{"formula": "orthorhombic Ca3SiO", "sg": "Imma", "experiment": "band gap 0.87 eV (powder, diffuse reflectance)", "xc": "PBEsol", "remark": "doubtful: the gap is so narrow that the bands may be crossed or inverted", "calculated band gap E_g [eV]": 0.11}
{"formula": "trigonal Al3NP2", "sg": "P3m1", "xc": "revPBE", "calculated band gap E_g [eV]": 0.23}
{"formula": "HfSnO4", "sg": "P-4m2", "case": "at 5 GPa", "xc": "HSE06@PBE", "calculated band gap E_g [eV]": 3.51}
{"formula": "CaTiO3", "sg": "P4mm", "experiment": "CaTiO3 (Pnma): band gap 3.62 eV", "xc": "PBE", "calculated band gap E_g [eV]": 2.34}
{"formula": "rhombohedral ScIn2GaO6", "sg": "R3", "case": "-2.4% (0001) biaxial strain", "xc": "HSE06", "calculated band gap E_g [eV]": 3.93}
{"formula": "tetragonal Pd8In2Se", "sg": "P4/mmm", "xc": "optB88-vdW", "calculated band gap E_g [eV]": 0.00}
{"formula": "trigonal Mg2Zn4SSe5", "sg": "P3m1", "case": "+1.6% biaxial strain in (0001), no Poisson relaxation", "xc": "PW91", "calculated band gap E_g [eV]": 1.40}
{"formula": "tetragonal Ca2In3As3", "sg": "P4mm", "case": "under uniaxial strain of -1% in the [110] direction", "xc": "LDA", "calculated band gap E_g [eV]": 0.00}
{"formula": "Na3As-type Rb3Sb", "case": "under uniaxial strain of -1.5% in the [1-100] direction", "experiment": "unstrained Rb3Sb (β, Fm-3m): band gap 1.0 eV", "xc": "r²SCAN", "calculated band gap E_g [eV]": 0.46}
{"formula": "zinc-blende SnC", "sg": "F-43m", "xc": "r²SCAN", "calculated band gap E_g [eV]": 0.98}
{"formula": "tetragonal AgBiSe2", "sg": "P4/mmm", "experiment": "AgBiSe2 (P-3m1): band gap 0.6 eV (at an unstated temperature)", "xc": "PBE", "calculated band gap E_g [eV]": 0.00}
{"formula": "α-FeF3", "case": "+3% (0001) biaxial strain", "xc": "HSE03", "calculated band gap E_g [eV]": 5.12}
{"formula": "tetragonal TlInClBr", "sg": "P4mm", "case": "under uniaxial strain of +2% in the [001] direction", "xc": "PBE0", "calculated band gap E_g [eV]": 3.16}
{"formula": "AlPS4", "sg": "P-42c", "xc": "GW (G0W0@PBE)", "calculated band gap E_g [eV]": 4.03}
{"formula": "trigonal Li2HfN2", "sg": "P-3m1", "xc": "GW (G0W0@PBE)", "calculated band gap E_g [eV]": 2.76}
{"formula": "2H-AlP", "experiment": "AlP (phase not stated): band gap 2.5 eV (at 0 or 4 K)", "xc": "GW (G0W0@PBE)", "calculated band gap E_g [eV]": 2.81}
{"formula": "Ag3Zn3Ge2", "sg": "Pmm2", "case": "+2.4% biaxial strain in the (001) plane", "xc": "r²SCAN", "calculated band gap E_g [eV]": 0.00}
{"formula": "WSeTe", "case": "freestanding sheet", "xc": "HSE06@PBE", "calculated band gap E_g [eV]": 1.62}
{"formula": "hexagonal RbMgF3", "sg": "P63/mmc", "xc": "PBE", "calculated band gap E_g [eV]": 7.02}
{"formula": "orthorhombic Al5PAs3Sb", "sg": "Imm2", "case": "+1.2% (001) biaxial strain", "xc": "TPSS", "calculated band gap E_g [eV]": 1.21}
{"formula": "InGaAl3As5", "sg": "R3m", "xc": "PBE", "calculated band gap E_g [eV]": 0.33}
{"formula": "tetragonal Lu2ScInN4", "sg": "I-4m2", "xc": "r²SCAN", "calculated band gap E_g [eV]": 1.06}
{"formula": "monoclinic GaIn2BN4", "sg": "Pm", "xc": "PBE", "calculated band gap E_g [eV]": 0.46}
{"formula": "orthorhombic Ba2CaHf3O9", "sg": "Cmmm", "xc": "HSE06", "calculated band gap E_g [eV]": 5.23}